DFT results

Crystal, Space group, Case, Functional, Result, lab value
ordered Si0.5Ge0.25Sn0.25, "Pm, no. 6", "(010) biaxial strain, ε = +3%", GGA-PBE, lattice parameter along the a axis 7.346 angstrom; b-axis length 4.060 angstrom; lattice parameter c 7.381 angstrom; calculated density 3.955 g/cm³; mean nearest-neighbour (NN) spacing 2.489 angstrom; shortest Si–X distance (X in the first shell) 2.416 angstrom, -
ordered Si0.5Ge2.5N4, "Pm, no. 6", "(010) biaxial strain, ε = +0.75%", r²SCAN, lattice parameter along the a axis 8.028 angstrom; b-axis length 3.042 angstrom; lattice parameter c 8.044 angstrom; calculated density 4.908 g/cm³; mean nearest-neighbour (NN) spacing 1.810 angstrom; shortest Si–X distance (X in the first shell) 1.744 angstrom, -
β-MoSi2, P6222, +2.4% uniaxial strain along [1-100], GGA-PBEsol, lattice parameter along the a axis 4.656 angstrom; lattice parameter c 6.530 angstrom; calculated density 6.265 g/cm³; mean nearest-neighbour (NN) spacing 2.544 angstrom; shortest Mo–X distance (X in the first shell) 2.555 angstrom; longest Mo bond length in the first coordination shell 2.731 angstrom, "unstrained MoSi2 (C40, hexagonal, P6222): density = 6.29 g/cm³ (X-ray); unstrained MoSi2 (β, CrSi2 type, P6222): a = 4.596, c = 6.55 Å"
FeMn2F10, "Pc, no. 7", -, PBE+U, lattice parameter along the a axis 5.249 angstrom; b-axis length 9.742 angstrom; lattice parameter c 7.367 angstrom; β (conventional cell) 106.5 degrees, -
Pb5STe4, I4/mmm, -, GGA-PBE, lattice parameter along the a axis 4.583 angstrom; lattice parameter c 32.26 angstrom; calculated density 7.736 g/cm³; mean nearest-neighbour (NN) spacing 3.154 angstrom, -
ordered Ta0.5Nb0.5P, "Imm2, no. 44", "Imm2 site ordering, fraction of unlike pairs = 17%", r²SCAN, lattice parameter along the a axis 3.326 angstrom; b-axis length 3.330 angstrom; lattice parameter c 34.33 angstrom; calculated density 8.798 g/cm³; mean nearest-neighbour (NN) spacing 2.533 angstrom, -
Be3Ti, "R-3m, no. 166", -, GGA-PBEsol, lattice parameter along the a axis 4.444 angstrom; lattice parameter c 21.10 angstrom; calculated density 3.102 g/cm³; mean nearest-neighbour (NN) spacing 2.250 angstrom; shortest Be–X distance (X in the first shell) 2.134 angstrom; longest Be bond length in the first coordination shell 2.239 angstrom, "a = 4.49, c = 21.32 Å (NbBe3 type), density = 3.008 g/cm³ (X-ray density)"
WSiC2, P63mc, -3% uniaxial strain along [0001], GGA-PBE, lattice parameter along the a axis 3.131 angstrom; lattice parameter c 10.95 angstrom; calculated density 8.434 g/cm³; mean nearest-neighbour (NN) spacing 1.930 angstrom; shortest Si–X distance (X in the first shell) 1.883 angstrom; longest Si bond length in the first coordination shell 1.919 angstrom, -
La3Ni4Si4, Immm, -, GGA-PBE, lattice parameter along the a axis 4.119 angstrom; b-axis length 4.184 angstrom; lattice parameter c 23.62 angstrom, "a = 4.13, b = 4.176, c = 23.578 Å (X-ray diffraction, on the paper's own axes)"
K2Pb2Cr2O7, "P-3, no. 147", -, PBE+U, lattice parameter along the a axis 5.901 angstrom; lattice parameter c 8.137 angstrom, -
ordered ZrI1.5Br1.5, "Pm, no. 6", external pressure of 0.5 GPa, PBE+D3(BJ), lattice parameter along the a axis 6.732 angstrom; b-axis length 6.285 angstrom; lattice parameter c 6.962 angstrom; calculated density 5.123 g/cm³; mean nearest-neighbour (NN) spacing 2.768 angstrom; shortest I–X distance (X in the first shell) 2.885 angstrom, -
β-Ge3N4, P63/m, -1.2% biaxial strain in the (0001) plane, GGA-PBEsol, lattice parameter along the a axis 7.997 angstrom; lattice parameter c 3.117 angstrom; calculated density 5.269 g/cm³; mean nearest-neighbour (NN) spacing 1.835 angstrom; shortest N–X distance (X in the first shell) 1.829 angstrom; longest N bond length in the first coordination shell 1.847 angstrom, "unstrained Ge3N4 (hexagonal): density = 5.25 g/cm³ (powder, 298 K); unstrained Ge3N4 (β, P63/m): a = 8.028, c = 3.077 Å"
W3SnSSe7, "P3m1, no. 156", "(0001) biaxial strain, ε = -1.6%", PBE+D3(BJ), lattice parameter along the a axis 3.249 angstrom; lattice parameter c 26.30 angstrom; calculated density 8.668 g/cm³; mean nearest-neighbour (NN) spacing 2.578 angstrom; shortest Sn–X distance (X in the first shell) 2.794 angstrom; longest Sn bond length in the first coordination shell 2.797 angstrom, -
In2SbBi, "P-4m2, no. 115", -, LDA, lattice parameter along the a axis 4.626 angstrom; lattice parameter c 6.545 angstrom; calculated density 6.645 g/cm³; mean nearest-neighbour (NN) spacing 2.820 angstrom, -
GeSc2SeTe3, "Imm2, no. 44", +1.5% uniaxial deformation along [001], GGA-PBEsol, lattice parameter along the a axis 5.701 angstrom; b-axis length 5.793 angstrom; lattice parameter c 11.39 angstrom; calculated density 5.511 g/cm³; mean nearest-neighbour (NN) spacing 2.756 angstrom; shortest Ge–X distance (X in the first shell) 2.573 angstrom, -
SnSi3C2Ge2, "Cmm2, no. 35", -, r²SCAN, lattice parameter along the a axis 6.337 angstrom; b-axis length 7.723 angstrom; lattice parameter c 5.320 angstrom; calculated density 4.748 g/cm³; mean nearest-neighbour (NN) spacing 2.081 angstrom; shortest Si–X distance (X in the first shell) 1.900 angstrom, -